DFT results

Task: estimate the HISS result for CaCoOS (space group Cmc21).
Answer: V/N 17.2 A^3/atom

Task: estimate the HISS result for ordered CuIn0.5Al0.5S2 (space group I-4).
Answer: V/N 19.9 A^3/atom

Task: estimate the r²SCAN result for Ca4BiTe2Br (space group I4/mmm) (at 1.5 GPa).
Answer: V/N 31.1 A^3/atom

Task: estimate the r2SCAN+rVV10 result for PbCdSn2Se4 (space group C2/m).
Answer: V/N 26.5 A^3/atom

Q: What does rVV10 give for HfTe2 (space group P63mc)?
A: The V/N is 31.9 A^3/atom.

Task: estimate the AM05 result for B20 NiSi (space group P213) (+1.2% uniaxial strain along [111]).
Answer: V/N 11.1 A^3/atom
As measured, unstrained NiSi (Pnma) has a volume of 12.10 Å³/atom (diffraction).

Q: What does GGA-PBEsol give for Ag2GaBSSe3 (space group P1)?
A: The V/N is 20.4 A^3/atom.

Task: estimate the r²SCAN result for MgZn5Se2Te4 (space group P3m1).
Answer: V/N 27.3 A^3/atom